First-principles data

RPA@r²SCAN predicts that Pt3Au in Pm-3m has an energy of formation of 0.04 eV per atom.

DFT (PBEsol) predicts that Rh2AlIn in No. 225 (superlattice with a 1 + 1 repeat) has a volume of 14.8 Å³ per atom.

DFT (PBEsol) gives CsRbAg2Cd2Se4 in No. 115 (superlattice with a 1 + 1 repeat) a volume of 27.1 Å³ per atom.

r2SCAN meta-GGA predicts that Hf2V4AsP in No. 38 (superlattice with a 1 + 1 repeat) has a density of states within about 0.4 eV of the Fermi level of 0.531 states/eV per atom.

r²SCAN+D4 predicts that a two-dimensional structure of Sb2SSe2 (two monolayers stacked with a 180° twist, selenium above selenium) has an ionization potential of 5.45 eV.

PET-OMAD-S (machine-learned potential) gives SrPtSi2Ge in I4mm a volume of 18.8 Å³ per atom.

PBEsol+DMFT gives 3R-NbS2 in R3m a calculated band gap of 0.00 eV. Experiment gives NbS2 (P63/mmc) a band gap of 0 eV (a metal, no gap).

HSE06 hybrid DFT predicts that Ca2MgBeSb2H2 in No. 156 (superlattice with a 3 + 3 repeat) has a density of 3.757 g/cm³, a mean distance to the nearest neighbour of 2.115 Å, a lattice constant a of 4.328 Å, a lattice constant c of 29.34 Å, a mean distance from Be to its nearest neighbour of 1.439 Å and a mean distance from Mg to its nearest neighbour of 1.879 Å.

DFT (PBEsol) predicts that Ni2Pd2GeSi in No. 99 (superlattice with a 1 + 1 repeat) has a density of states within about 0.4 eV of the Fermi level of 0.465 states/eV per atom.

LDA+SOC gives HfZr6In in P-6m2 a density of states within about 0.4 eV of the Fermi level of 1.070 states/eV per atom.

PET-OMat-S (machine-learned potential) predicts that Zn4TeSSe2 in P2221 (2 + 2 superlattice) has an energy of formation of -0.65 eV per atom.

MACE-MPA-0 (machine-learned potential) predicts that V6GaIr in No. 210 (superlattice with a 2 + 2 repeat) has a bulk modulus of 147 GPa.

DFT (PBEsol) predicts that BaWNiAs2 in I-4m2 has a density of 8.455 g/cm³, a mean distance to the nearest neighbour of 2.630 Å, a lattice constant a of 3.976 Å, a lattice constant c of 13.16 Å and a mean distance from W to its 4 nearest neighbours of 2.443 Å.

DFT (PBEsol) gives LuNi2Sb in P63/mmc an energy of formation of -0.62 eV per atom.

DFT (PBEsol) gives Cu3AsSe2S2 in P-42m (2 + 2 superlattice) an energy of formation of -0.17 eV per atom.

optB86b-vdW gives Au3PdIn in No. 156 a calculated band gap of 0.00 eV.

RPA@r²SCAN gives L12 TaRh3 an energy of formation of -0.62 eV per atom.

DFT-LDA predicts that LiBS2 (lithium metathioborate) in No. 122 has an elastic constant C33 of 87.86 GPa, an elastic constant C44 of 60.14 GPa, a highest zone-centre vibration of the computed cell of 705.7 cm⁻¹, a median energy of the optical transitions of 6.612 eV, a Poisson's ratio (Hill average) of 0.292 and a longitudinal speed of sound in a polycrystal of 7.330 km/s.

SevenNet-l3i5+D3(BJ) (machine-learned potential) predicts that InAlSe3 in No. 160 has a bulk modulus of 34 GPa.

HSE06 hybrid DFT gives Sr2OTe in P4/nmm (remark: doubtful: two programs disagree under PBEsol) a calculated band gap of 2.84 eV.

MACE-MPA-0 (machine-learned potential) gives Nb4Cr2IrRh in No. 123 (superlattice with a 1 + 1 repeat) a volume of 15.6 Å³ per atom.

DFT (PBEsol) gives Ti2ZnCdMg4 in No. 123 (superlattice with a 2 + 2 repeat) an energy of formation of 0.04 eV per atom.

r2SCAN meta-GGA predicts that FePtNi2 in I-4m2 has a lattice constant a of 3.670 Å, a lattice constant c of 7.277 Å, a density of 12.48 g/cm³, a mean distance to the nearest neighbour of 2.584 Å and a mean distance from Fe to its 12 nearest neighbours of 2.588 Å.

LAK predicts that LaLuV2O8 in No. 13 (superlattice with a 2 + 2 repeat) (remark: doubtful: it includes the strain energy of another functional's geometry) has an energy of formation of -3.34 eV per atom.

HSE06 hybrid DFT gives Fe2In in No. 164 (remark: doubtful: it includes the strain energy of another functional's geometry) an energy of formation of 0.16 eV per atom.

r2SCAN meta-GGA gives LiCu4In in No. 216 an energy of formation of -0.11 eV per atom.

r2SCAN meta-GGA predicts that Pd3S in No. 63 has a lattice constant a of 7.360 Å, a lattice constant b of 5.351 Å, a lattice constant c of 6.410 Å, a density of 9.242 g/cm³, a mean distance to the nearest neighbour of 2.321 Å and a mean distance from S to its 6 nearest neighbours of 2.346 Å. Measurements on Pd3S (Ama2) find a density of 9.57 g/cm³ (single crystal, calculated from measured cell, X-ray).

DFT (PBEsol) predicts that IrNi3 in No. 44 has a net moment of 0.54 μB per atom.

LAK predicts that Mn2CoGa in No. 216 (remark: doubtful: the run may have ended in a false, metastable or unconverged electronic or spin state) has a density of states within about 0.4 eV of the Fermi level of 0.742 states/eV per atom, a spin polarisation near the Fermi level of -48.28 % and a largest spin moment on one atom of 3.720 μB.

r2SCAN meta-GGA predicts that YTaO4 (yttrium tantalate) in No. 36 has an energy of formation of -3.51 eV per atom. Experimentally, YTaO4 (M' monoclinic, P2/c) has a formation enthalpy of -2067 kJ/mol (powder, 298 K, oxide melt solution calorimetry with literature oxide enthalpies).

AM05 gives WV2Re2Al in No. 44 (superlattice with a 1 + 1 repeat) a density of states within about 0.4 eV of the Fermi level of 0.646 states/eV per atom.

PET-OMat-S (machine-learned potential) predicts that GdNiSn in No. 194 has an elastic constant C44 of 47.74 GPa, a highest zone-centre vibration of the computed cell of 194.8 cm⁻¹, a Poisson's ratio (Hill average) of 0.304, a longitudinal speed of sound in a polycrystal of 3.754 km/s, a transverse speed of sound in a polycrystal of 1.991 km/s and an elastic Debye temperature of 239.2 K.